Calculated properties

Within hybrid DFT (HSE06), CoTi2Te4 (C2/m) is found to have a N(E) within ~0.2 eV of EF of 0.536 states/eV per atom.

Within SCAN+rVV10, NiAuIn (Imma) is found to have a N(E) within ~0.2 eV of EF of 0.455 states/eV per atom.

Cu8Si (I4/mmm) was studied in vdW-DF (remark: doubtful: the k-mesh, or the interpolation on it, may be too coarse), where its N(E) within ~0.2 eV of EF equals 0.253 states/eV per atom.

Cd4PbTe5 (R-3m) (at 4.5 GPa) was studied in r2SCAN+SOC (remark: doubtful), where its N(E) within ~0.2 eV of EF equals 0.200 states/eV per atom.

Ta2MoPt (P4/mmm) was studied in DFT (r2SCAN), where its N(E) within ~0.2 eV of EF equals 0.803 states/eV per atom and its mean carrier speed at the Fermi energy equals 4.183 10⁵ m/s.

NbW6 (C2/m) was studied in DFT (r2SCAN), where its N(E) within ~0.2 eV of EF equals 0.352 states/eV per atom.

Within DFT (r2SCAN), NpCo2 (Fd-3m) (+0.75% biaxial strain in the (001) plane) is found to have a N(E) within ~0.2 eV of EF of 1.595 states/eV per atom, a spin polarisation near the Fermi level of 57.73 % and a maximum spin magnetic moment on a single atom of 3.363 μ_B. As measured, unstrained NpCo2 (Fd-3m) has an ordered moment of 0.5 μB (powder, for Np, 5 K, polarized neutron diffraction at 60 kOe).

Within DFT (PBEsol), Mo3Co4Sn2 (P-3m1) is found to have a N(E) within ~0.2 eV of EF of 1.093 states/eV per atom, a spin polarisation near the Fermi level of -28.59 % and a maximum spin magnetic moment on a single atom of 1.327 μ_B.

NbZrN2 (P-6m2) was studied in DFT (PBEsol), where its N(E) within ~0.2 eV of EF equals 0.377 states/eV per atom.

Within LAK, Sr2Pt4Si3 (I-4m2) is found to have a N(E) within ~0.2 eV of EF of 0.541 states/eV per atom.

PbGeTe6 (P4/mmm) (+2.4% biaxial strain in the (110) plane, other dimensions held) was studied in TM, where its N(E) within ~0.2 eV of EF equals 0.412 states/eV per atom.

Within DFT (LDA), Cr3Co (Pm-3n) (-0.8% uniaxial strain along [001]) is found to have a N(E) within ~0.2 eV of EF of 1.657 states/eV per atom, a spin polarisation near the Fermi level of -2.98 % and a maximum spin magnetic moment on a single atom of 0.303 μ_B.

In3Te4 (R-3m) (+6.75% shear strain between [11-20] and [0001]) was studied in DFT (LDA), where its N(E) within ~0.2 eV of EF equals 0.217 states/eV per atom.

HgMnSeTe (P3m1) was studied in SOGGA, where its N(E) within ~0.2 eV of EF equals 0.201 states/eV per atom, its spin polarisation near the Fermi level equals -58.60 % and its maximum spin magnetic moment on a single atom equals 4.321 μ_B.

Within TPSS, Ni2CuSn (P4/mmm) is found to have a N(E) within ~0.2 eV of EF of 0.544 states/eV per atom and a mean carrier speed at the Fermi energy of 4.672 10⁵ m/s.

PdGe (F-43m) was studied in mBEEF, where its N(E) within ~0.2 eV of EF equals 0.455 states/eV per atom, its mean carrier speed at the Fermi energy equals 9.323 10⁵ m/s and its ΔE relative to Pnma equals 486.1 meV per atom.